Calculated properties

Q: What does PET-MAD-S 1.6 (machine-learned potential) give for B2Al3P2As3 (space group R3m)?
A: The frequency of the lowest Γ-point optical mode (negative values denote imaginary frequencies) is 63.09 1/cm, the orientation-averaged phonon thermal conductivity at 300 K is 30.98 W/mK, the κ_ph(300 K) perpendicular to the c axis is 36.59 W/mK and the average lattice thermal conductivity of the isotopically pure crystal at 300 K is 31.15 W/mK.

Q: What does PBEsol give for InAl3AsSb3 (space group Cm)?
A: The polycrystalline longitudinal elastic wave velocity v_l is 4.458 km s⁻¹, the v_t (polycrystal) is 2.476 km s⁻¹ and the Θ_D (elastic) is 268.3 K.

Task: estimate the GFN1-xTB (tight binding) result for Bi4Se2S (space group R-3m).
Answer: arithmetic mean of the Voigt and Reuss shear moduli 32.62 GPa, VRH Young's modulus 86.13 GPa, second-order elastic constant C11 135.3 GPa, second-order elastic constant C12 48.57 GPa, second-order elastic constant C13 68.80 GPa and second-order elastic constant C33 86.26 GPa

Q: What does PBEsol+DMFT give for AuNb2C (space group R-3m)?
A: The largest long-lived d-shell local moment in the paramagnetic state is 0.046 Bohr magnetons, the max. d-shell μ_inst is 1.695 Bohr magnetons and the quasiparticle mass enhancement 1/Z is 1.075.

Task: estimate the PBEsol result for A15 Mo3Si (remark: without LO-TO splitting).
Answer: highest optical phonon frequency at Γ 339 1/cm

Task: estimate the SCAN result for MnPt (space group P4/mmm).
Answer: magnetization M 0.00 μB per atom

Task: estimate the rVV10 result for Sn3ZrTe7Se (space group Pm).
Answer: average distance between Se and its 3 nearest neighbours 2.847 Å and average distance between Te and its 3 nearest neighbours 3.071 Å

Q: What does r2SCAN give for AuCNS (space group Pnnm) (remark: doubtful)?
A: The hole effective mass m_h* harmonically averaged over directions is 0.819 mₑ.

Q: What does PET-OMat-S (machine-learned potential) give for La4AsPBr4 (space group C2/m) (remark: doubtful: it includes the strain energy of another functional's geometry)?
A: The excess enthalpy over a mechanical mixture of P-3m1 La2PBr2 and P-3m1 La2AsBr2 is 0.685 meV atom⁻¹.

Task: estimate the TASK result for Ir3Cu (space group Cmmm) (+1.2% strain applied along the [100] axis).
Answer: computed bandgap energy 0.00 eV

Task: estimate the MACE-MPA-0 (machine-learned potential) result for AlGa3SiO8 (space group Cm).
Answer: ΔH_f -2.40 eV atom⁻¹

Task: estimate the MACE-MPA-0 (machine-learned potential) result for HfZrCu2 (space group P4mm) (remark: without LO-TO splitting).
Answer: highest optical phonon frequency at Γ 171 1/cm

Task: estimate the PET-OMat-S (machine-learned potential) result for Al2GaRuSc3Ge2 (space group Amm2) (remark: without LO-TO splitting).
Answer: highest optical phonon frequency at Γ 351 1/cm

Task: estimate the SCAN+rVV10 result for WSrF6 (space group P312).
Answer: volume per atom 16.3 Å3/atom

Q: What does r2SCAN give for K2Li2PtO4 (space group C2/m) (remark: doubtful)?
A: The average electron effective mass is 4.70 mₑ.

Task: estimate the GLLB-SC result for Ba2SiS4 (space group Ama2) (constrained to the Sr2SiS4 lattice).
Answer: computed bandgap energy 5.33 eV

Q: What does HSE06 give for Al3Ga2P4As (space group Imm2) (at a pressure of 2 GPa)?
A: The maximum distance from P to its first-shell neighbors is 2.361 Å and the volume change is -2.187 %.

Task: estimate the HSE06 result for BiAg2AsO6 (space group C2) (-1.2% strain applied along the [100] axis).
Answer: E_strain 1.071 meV atom⁻¹ and tension-positive uniaxial stress -1.934 GPa

Task: estimate the MACE-MPA-0 (machine-learned potential) result for Sc2AsPO6 (space group R3m).
Answer: volume per atom 15.1 Å3/atom

Task: estimate the MS0 result for FrRb2Ag3Sb2 (space group R-3m).
Answer: volume per atom 35.7 Å3/atom

Q: What does PBEsol give for La2CP3 (space group Imm2) (constrained to the La2B3C lattice)?
A: The frequency of the lowest Γ-point optical mode (negative values denote imaginary frequencies) is -301.6 1/cm.

Q: What does r2SCAN give for AlZr2 (space group I4/mcm) (+4.5% strain applied along the [100] axis)?
A: The unit-cell parameter c is 5.393 Å, the crystal density is 5.433 g/cc, the ⟨d_NN⟩ is 2.857 Å, the shortest Al nearest-neighbour distance is 2.696 Å, the maximum distance from Al to its first-shell neighbors is 2.956 Å and the mean transverse normal strain is -1.459 %.
When unstrained AlZr2 (I4/mcm) is measured, a = 6.854, c = 5.501 Å (powder, X-ray diffraction). When unstrained AlZr2 (phase not stated) is measured, the density is 5.654 g/cm³ (X-ray density).

Task: estimate the HISS result for ordered Sn0.4Ge0.3Si0.3 (space group Imm2) (remark: doubtful).
Answer: computed bandgap energy 0.50 eV

Task: estimate the PBEsol result for SnHgCuAgTe4 (space group I-4) (at a pressure of 8 GPa).
Answer: volume per atom 27.5 Å3/atom

Task: estimate the HSE06 result for ordered Sn0.1Si0.4Ge0.5 (space group Imm2).
Answer: volume per atom 22.7 Å3/atom

Task: estimate the PBEsol result for Pb3CdS2Se2 (space group R3m) (-4.5% uniaxial strain along [11-20]).
Answer: E_strain 9.709 meV atom⁻¹ and tension-positive uniaxial stress -2.742 GPa

Task: estimate the MACE-MPA-0 (machine-learned potential) result for Au5Ag3 (space group Amm2).
Answer: ΔH_f -0.04 eV atom⁻¹

Q: What does r2SCAN give for AlFe2Si (space group P4/mmm)?
A: The lattice parameter along the a axis is 2.777 Å, the unit-cell parameter c is 5.585 Å, the crystal density is 6.431 g/cc, the ⟨d_NN⟩ is 2.385 Å, the shortest Al nearest-neighbour distance is 2.461 Å and the maximum distance from Al to its first-shell neighbors is 2.793 Å.

Q: What does PET-OMat-S (machine-learned potential) give for TiNb3C2N2 (space group Pmm2)?
A: The bulk modulus B_0 is 267 GPa.

Q: What does SevenNet-l3i5 (machine-learned potential) give for MgSb2O6 (space group C2/m)?
A: The ΔH_f is -1.58 eV atom⁻¹.
Experiment gives MgSb2O6 (P42/mnm) a formation enthalpy of -1733 kJ/mol (at 298 K, from the Gibbs energy and entropy).

Q: What does GFN1-xTB (tight binding) give for PbSe2 (space group Pnnm) (remark: doubtful: it relaxed to a cell whose proportions differ from the given one's by over 8%)?
A: The volume per atom is 27.5 Å3/atom.

Task: estimate the r2SCAN result for Ga2Au3Ca (space group Cmmm).
Answer: electronic DOS in a window of about ±0.4 eV centered on the Fermi energy 0.329 states/eV per atom and highest phonon frequency at q = 0 for the cell used in the calculation 228.8 1/cm